Calculated properties

According to MACE-MPA-0 (machine-learned potential), gallium oxide [No. 160] ((0001) biaxial strain, ε<sub>∥</sub> = -1.5%, ε<sub>⊥</sub> = 0) has an energy difference ΔE with respect to the unstrained lattice of 7.588 meV/atom and a mean biaxial stress (tension positive) of -7.954 GPa.
According to DFT-PBEsol, K6O2Se [P-31m] has an effective mass of electrons of 0.36 m_e.
At the r2SCAN+D4 level, LiBiS2 [R-3m] (+1.5% biaxial strain in the (0001) plane) shows a volume per atom of 21.5 Å³/atom.
According to rev-vdW-DF2, arsenopyrite-type iridium pernitride (+1.2% strain applied along the [010] axis) has a calculated direct gap E<sub>g</sub>,dir of 1.075 eV.
At the SCAN+rVV10 level, CdPb<sub>2</sub>Se<sub>4</sub>Sn [No. 160] (-0.8% strain applied along the [0001] axis) shows a volume per atom of 26.7 Å³/atom.
According to MACE-MPA-0 (machine-learned potential), N<sub>4</sub>ZnZr<sub>3</sub> [No. 139] has a Voigt–Reuss–Hill shear modulus of 107.6 GPa, a Hill Young's modulus E<sub>H</sub> of 275.1 GPa, an elastic tensor component C<sub>11</sub> of 372.6 GPa, an elastic tensor component C<sub>12</sub> of 144.5 GPa, an elastic tensor component C<sub>13</sub> of 133.8 GPa and an elastic tensor component C<sub>33</sub> of 306.4 GPa.
At the r2SCAN+rVV10 level, PdTa [No. 123] shows a basal-plane ρλ of 7.175 10⁻¹⁶ Ω m² and a ρ<sub>0λ</sub> along c of 7.596 10⁻¹⁶ Ω m².
At the DFT-PBEsol level, ordered PbSe<sub>0.5</sub>Te<sub>0.5</sub> [No. 166] ((0001) biaxial strain, ε<sub>∥</sub> = +3%, ε<sub>⊥</sub> = 0) shows a calculated direct gap E<sub>g</sub>,dir of 0.556 eV. Experimentally, unstrained PbSe0.5Te0.5 (alloy, Fm-3m) has a band gap of 0.3 eV (300 K, optical gap).
According to r2SCAN+D3(BJ), Au2Ga2S3Se [P3m1] (at 3 GPa) has a calculated energy band gap of 0.00 eV.
According to PET-OMat-S (machine-learned potential), ordered Si<sub>0.3</sub>Ge<sub>0.7</sub> [No. 160] (biaxial ε<sub>∥</sub> = +1%, (0001) plane) (remark: without LO-TO splitting) has a highest-frequency Γ mode without LO–TO splitting of 443 cm-1.
According to DFT (LDA), Mn<sub>2</sub>W [No. 227] has a D(E) averaged from about 0.2 eV below to about 0.2 eV above E<sub>F</sub> of 1.199 states/eV per atom.
At the DFT-HSE06 level, AsCuSe [No. 164] (remark: without LO-TO splitting) shows a highest-frequency Γ mode without LO–TO splitting of 266 cm-1.
According to DFT-PBEsol, Ti3Zr3Au2 [R32] (on the lattice of Ti3Nb3Au2) has a 300 K lattice-scattering resistivity in the basal plane of 33.06 uOhm cm, an e-ph resistivity at 300 K (I ∥ c) of 32.65 uOhm cm, an electron-phonon mass enhancement parameter λ of 0.424 and a mean free path of electrons at 300 K of 4.437 nm.
At the TM level, SSeSn<sub>3</sub>Te<sub>3</sub>Zn<sub>2</sub> [No. 8] (remark: doubtful: it includes the strain energy of another functional's geometry) shows a formation enthalpy of -0.29 eV per atom.
At the DFT-PBEsol level, ordered Cd<sub>0.75</sub>Hg<sub>0.25</sub>S<sub>0.75</sub>Te<sub>0.25</sub> [No. 7] shows an effective mass of electrons of 0.07 m_e.
At the DFT-PBEsol level, CeGa<sub>6</sub>Ir<sub>2</sub>La [No. 38] (biaxial ε<sub>∥</sub> = -1%, (001) plane) shows a min. optical phonon freq. at Γ (imag. as negative) of 45.83 cm-1.
According to MACE-MPA-0 (machine-learned potential), O<sub>10</sub>Pb<sub>4</sub>Zr<sub>3</sub> [No. 139] has a min. optical phonon freq. at Γ (imag. as negative) of -116.7 cm-1.
According to MEAM (force field), CoMn [No. 51] (biaxial ε<sub>∥</sub> = +0.5%, (001) plane) has a volume per atom of 11.5 Å³/atom.
At the HSE06+D3(BJ) level, ordered ScSi<sub>0.5</sub>Ge<sub>0.5</sub>Se<sub>3</sub> [No. 146] ((0001) biaxial strain, ε<sub>∥</sub> = -4.5%, ε<sub>⊥</sub> = 0) (remark: without LO-TO splitting) shows a highest-frequency Γ mode without LO–TO splitting of 488 cm-1.
At the LAK level, Mo<sub>3</sub>Rh [No. 223] (at the lattice parameters of Nb<sub>3</sub>Rh) shows a D(E) averaged from about 0.2 eV below to about 0.2 eV above E<sub>F</sub> of 1.404 states/eV per atom.
At the PET-MAD-S 1.6+D3(BJ) (machine-learned potential) level, monoclinic NO2 [P21/c] (at 4 GPa) shows a volume per atom of 10.6 Å³/atom. When NO2 (P21/c) at ambient pressure is measured, the volume is 13.54 Å³/atom (228 K, diffraction).
At the DFT-r2SCAN level, ordered In<sub>0.5</sub>Ga<sub>0.25</sub>Al<sub>0.25</sub>Sb<sub>0.5</sub>P<sub>0.5</sub> [No. 1] (remark: doubtful) shows an average ε<sub>∞</sub> of 11.41 and a long-wavelength index of refraction (isotropic average) of 3.377.
According to SevenNet-0 (machine-learned potential), MgNi2In [P63/mmc] has a formation enthalpy of -0.19 eV per atom.
According to DFT (LDA), S<sub>5</sub>SeTaV<sub>2</sub> [No. 156] (remark: doubtful: the cells may be in different spin or electronic states, so their differences needn't come from the stated change) has a D(E) averaged from about 0.2 eV below to about 0.2 eV above E<sub>F</sub> of 0.925 states/eV per atom.
According to DFT-HSE06, Ag<sub>2</sub>GeS<sub>2</sub>Te [No. 36] has a density ρ of 5.202 g/cm^3, a ⟨d<sub>NN</sub>⟩ of 2.386 angstrom, an a-axis length of 12.10 angstrom, a length of lattice vector b of 7.297 angstrom, a length of lattice vector c of 6.942 angstrom and a mean Te–neighbor distance (4 nearest neighbors) of 2.739 angstrom.
At the DFT-PBEsol level, In<sub>2</sub>Ir [No. 140] (remark: doubtful) shows a D(E) averaged from about 0.2 eV below to about 0.2 eV above E<sub>F</sub> of 0.533 states/eV per atom.
According to HISS+SOC, ordered MgS<sub>0.5</sub>Te<sub>0.5</sub> [No. 160] ([1-100]–[0001] shear strain: +1.5%) has a calculated energy band gap of 2.37 eV.
According to WC, Hf<sub>2</sub>NW [No. 71] has a calculated energy band gap of 0.00 eV.
At the DFT-HSE06 level, C<sub>4</sub>V<sub>4</sub>W [No. 87] shows a formation enthalpy of -0.54 eV per atom.
According to WC, AuCu [No. 164] has a D(E) averaged from about 0.2 eV below to about 0.2 eV above E<sub>F</sub> of 0.318 states/eV per atom and an average v<sub>F</sub> of 10.52 10⁵ m/s.
According to DFT (LDA), tetradymite (Bi2Te2S) [R-3m] (-2% uniaxial strain along [11-20]) has a min. optical phonon freq. at Γ (imag. as negative) of 43.46 cm-1.
According to DFT-PBEsol, In<sub>2</sub>LiPtTi<sub>2</sub> [No. 187] has an elastic tensor component C<sub>33</sub> of 180.6 GPa, an elastic tensor component C<sub>44</sub> of 32.40 GPa, a Drude plasma energy ħω_p averaged over directions of 3.509 eV, a Drude plasma frequency for light polarized in the basal plane of 2.038 eV, an intraband plasma energy for polarisation parallel to the c axis of 5.350 eV and a product of resistivity and electron mean free path, averaged over directions of 12.64 10⁻¹⁶ Ω m².